TiTaO4 (space group I4_1md, tetragonal)
functional: DFT (PBEsol)
computed bandgap energy: 0.00 eV

Sn2Pb5Si (space group Pm, monoclinic)
functional: DFT (PBE)
computed bandgap energy: 0.00 eV

AlGa2N3 (space group P-3m1, trigonal), (10-10) slab, 10.3 Å slab
functional: DFT (PBE)
computed bandgap energy: 0.00 eV
experiment: AlGa2N3 (alloy, P63mc): band gap 4.09 eV (film, photoluminescence peak)

ZrTiO4 (space group P2/c)
functional: DFT (PBEsol)
computed bandgap energy: 2.78 eV
experiment: ZrTiO4 (alloy, Pbcn): band gap 3.65 eV (diffuse reflectance at room temperature)

W (space group Im-3m, cubic), (110) slab, 8.9 Å slab
functional: revPBE
computed bandgap energy: 0.00 eV
experiment: bulk W (Im-3m): band gap 0 eV (a metal, no gap)

InAl4P3As2 (space group Cm), (010) surface, 6.0 Å film
functional: hybrid DFT (HSE06)
computed bandgap energy: 1.14 eV

Co2GeSi (space group P2_1, monoclinic), (100) slab, 13.6 Å slab
functional: DFT (PBE)
computed bandgap energy: 0.00 eV

Al5BN6 (space group P-62m, hexagonal)
functional: HSE06@PBE
computed bandgap energy: 3.35 eV